Task: estimate the HSE06@PBE result for LaTaO4 (lanthanum orthotantalate) in P2/c.
Answer: calculated minimum direct band gap 6.139 eV

Task: estimate the PET-OMAD-S (machine-learned potential) result for Hf3Zr2N5 (hafnium zirconium nitride) in R-3m.
Answer: mean atomic volume 12 A^3/atom

Task: estimate the PBE result for NaScBi2P2 (sodium scandium bismuth phosphide) in Pm.
Answer: mean atomic volume 26 A^3/atom

Task: estimate the optB88-vdW result for hcp elemental lithium (+2% strain applied along the [11-20] axis).
Answer: mean atomic volume 20 A^3/atom
Experiment gives unstrained Li (P63/mmc) a volume of 21.34 Å³/atom (78 K, diffraction).

Task: estimate the PBE result for C15 W2Zr.
Answer: mean atomic volume 19 A^3/atom
When it is measured, the volume is 18.51 Å³/atom (diffraction).

Q: What does PBE give for wurtzite GaAs in P63mc (at 1 GPa)?
A: The softest optical mode frequency at q = 0 (negative if unstable) is 53.84 1/cm.

Task: estimate the PET-OMat-S (machine-learned potential) result for TiCaAsI in Pmm2 (remark: doubtful: it relaxed to a cell whose proportions differ from the given one's by over 8%).
Answer: mean atomic volume 34 A^3/atom

Q: What does PBEsol give for fluorite hafnium(II) hydride?
A: The mean atomic volume is 9 A^3/atom.
In experiments on HfH2 (I4/mmm), the volume is 8.77 Å³/atom (diffraction).

Task: estimate the PBEsol result for AgK2SbBr6 in Fm-3m.
Answer: calculated electronic band gap 0.6 eV

Task: estimate the Stillinger-Weber (force field) result for zinc-blende ZnS in F-43m (+1% biaxial strain in the (111) plane, other dimensions held).
Answer: strain-induced change in total energy 1.962 meV atom⁻¹ and half-trace of the in-plane stress tensor (compression negative) 1.544 GPa

Q: What does r2SCAN give for BaSrZr2O6 (barium strontium zirconium oxide) in Cmcm (+0.8% biaxial strain parallel to (001))?
A: The strain-induced change in total energy is 1.655 meV atom⁻¹ and the half-trace of the in-plane stress tensor (compression negative) is 2.563 GPa.

Task: estimate the PBE+D3(BJ) result for β-GaS in P63/mmc (started as P63/mmc).
Answer: calculated minimum direct band gap 1.676 eV
Experimentally, it has a smallest direct gap of 2.83 eV (single crystal, 298 K, peak position, possibly excitonic, reflection peak).

Task: estimate the PET-OMAD-S+D3(BJ) (machine-learned potential) result for Re3S4Cl in P-1.
Answer: mean atomic volume 19 A^3/atom

Q: What does PET-OMat-S (machine-learned potential) give for HfSiC2 in P3m1?
A: The elastic stiffness constant C44 is 13.34 GPa and the Poisson's ratio (Voigt–Reuss–Hill average) is 0.371.

Task: estimate the PBEsol result for Co in Fm-3m.
Answer: incompressibility 243 GPa
When it is measured, the bulk modulus is 182 GPa (300 K).

Task: estimate the PBE result for RuMnSe4 (ruthenium manganese selenide) in Cmmm.
Answer: total magnetic moment per atom 0.5 μB per atom

Q: What does LAK give for Mg3ZnO4 (magnesium zinc oxide) in Cmmm (-0.8% strain applied along the [010] axis)?
A: The electron band mass is 0.33 m0.

Task: estimate the PBE+U result for SnNiP2O8 in Pmc21.
Answer: mean atomic volume 12 A^3/atom

Q: What does PBE give for TaNb6N7 (tantalum niobium nitride) in R-3m?
A: The mean atomic volume is 11 A^3/atom.

Task: estimate the PBE+D3(BJ) result for 1T-HfSe2 in P-3m1 (+1.5% biaxial strain in the (0001) plane).
Answer: strain perpendicular to the (0001) plane -0.597 %

Task: estimate the PBE result for Gd3CSb in Pm-3m (+6.75% shear strain between [110] and [001]).
Answer: total magnetic moment per atom 4.3 μB per atom

Task: estimate the revTPSS result for InAlPSb in Pmm2 (at 1 GPa).
Answer: DOS within ~0.2 eV of E_F 0.360 states/eV per atom and mean Fermi velocity ⟨v_F⟩ 9.517 10⁵ m/s

Q: What does PBE give for InBN2 in R3m?
A: The mean atomic volume is 11 A^3/atom.

Q: What does PBEsol give for WVSe4 (tungsten vanadium selenide) in P-6m2 (lattice parameters set to WMoSe4 values)?
A: The total magnetic moment per atom is 0.1 μB per atom.